At the PBEsol level, trigonal Mn₃Cu₃PSb₂ (space group P3m1, no. 156) shows a volume of 16.6 Å³ per atom. According to LDA, CsCl-type InPd (-3% axial strain along [110] at fixed cross-section) has a calculated band gap of 0.00 eV. Measurements on unstrained InPd (B2, Pm-3m) find a band gap of 0 eV (a metal, no gap). According to LDA (VWN), cubic Ag₇Nb (space group Im3̄m, no. 229) has a calculated band gap of 0.00 eV. According to SevenNet-l3i5 (machine-learned potential), tetragonal PtSmSi₃ (space group I4mm, no. 107) (-1% isotropic strain within the (001) plane) has a volume of 17.8 Å³ per atom. At the r²SCAN level, Sr3As4 (space group Fdd2) shows an electron effective mass of 0.38 electron masses. According to SCAN, a sheet of TiSSe (on the lattice of MoSSe) (remark: doubtful) has an ionization energy of 6.06 eV. According to PBE, Cd2ZnTe3 (space group I-4m2) has a shear modulus (Hill average) of 15.55 GPa, a Young's modulus (Hill average) of 41.02 GPa, an elastic constant C11 of 62.17 GPa, an elastic constant C12 of 19.48 GPa and an elastic constant C13 of 31.20 GPa. At the PET-OMat-S (machine-learned potential) level, orthorhombic Cu₅Pd₅EuK (space group Cmm2, no. 35) shows a volume of 17.4 Å³ per atom. At the PBE level, monoclinic Sn₂HfN₄ (space group Pm, no. 6) shows an electron effective mass of 0.23 electron masses. According to PBE, monoclinic GeO₂ (space group C2/m, no. 12) (with the lattice vectors of TiO₂) has a calculated band gap of 0.44 eV. Experimentally, unstrained GeO2 (rutile, P42/mnm) has a band gap of 4.68 eV. At the PBE level, orthorhombic ZnNaHCl₂ (space group Pmmm, no. 47) shows a calculated band gap of 2.29 eV. At the PBE level, tetragonal Ca₂AsVO₆ (space group I4/m, no. 87) (with the lattice vectors of Ca₂SbVO₆) shows a magnetic moment of 0.18 μB per atom. According to PBE, LiTl2Bi3Se6 (space group C2/m) (-1.5% biaxial strain in the (010) plane) has a calculated band gap of 0.37 eV. According to PBE, Ru (pressure: 6 GPa) has a calculated band gap of 0.00 eV. Measurements on Ru (P63/mmc) at ambient pressure find a band gap of 0 eV (a metal, no gap). According to r²SCAN, cubic Ga₂PdLi (space group Fm3̄m, no. 225) (pressure: 5 GPa) (remark: without LO-TO splitting) has a highest zone-center phonon of 380 cm⁻¹. According to PBE, BaFe2S3 (space group Cmcm) (+1.5% uniaxial strain along [100], other dimensions held) (remark: doubtful) has a density of states within about 0.4 eV of the Fermi level of 0.671 states/eV per atom, an energy relative to the unstrained cell of 0.961 meV/atom and a uniaxial stress, positive in tension of 1.208 GPa. At the r²SCAN level, rhombohedral ordered PdSe₀.₇₅S₁.₂₅ (space group R3, no. 146) (+1.6% isotropic strain within the (0001) plane) shows a density of states within about 0.4 eV of the Fermi level of 0.566 states/eV per atom, an energy relative to the unstrained cell of 3.741 meV/atom and a mean in-plane stress, positive in tension of 2.047 GPa. According to vdW-DF-C09, trigonal VTaN₂ (space group P3m1, no. 156) has a volume of 11.6 Å³ per atom. At the GW (G0W0 from PBE) level, AlGaN2 (space group P3m1) shows a calculated smallest direct gap of 4.040 eV. At the MACE-MPA-0 (machine-learned potential) level, TaNbSi4 (space group P2) shows a shear modulus (Hill average) of 149.2 GPa, a Young's modulus (Hill average) of 370.9 GPa, a Poisson's ratio (Hill average) of 0.243, a longitudinal speed of sound in a polycrystal of 7.741 km/s, a transverse speed of sound in a polycrystal of 4.508 km/s and an elastic Debye temperature of 609.7 K. According to r²SCAN, tetragonal CuO (space group P4₂/mmc, no. 131) has a density of states within about 0.2 eV of the Fermi level of 0.542 states/eV per atom and a mean Fermi velocity of 3.042 10⁵ m/s. At the r²SCAN level, orthorhombic Mo₃W₂Nb (space group Cmm2, no. 35) (-1.5% isotropic strain within the (010) plane) shows a volume of 15.8 Å³ per atom. At the PBEsol level, rhombohedral Bi₂VCd (space group R3̄m, no. 166) shows a density of 10.05 g/cm³, a mean distance to the nearest neighbour of 2.909 Å, a lattice constant a of 3.521 Å, a lattice constant c of 26.83 Å and a mean distance from the V site to its 6 nearest neighbours of 2.789 Å. At the LDA level, monoclinic GaGeSiO₆ (space group P2, no. 3) shows a volume of 16.1 Å³ per atom.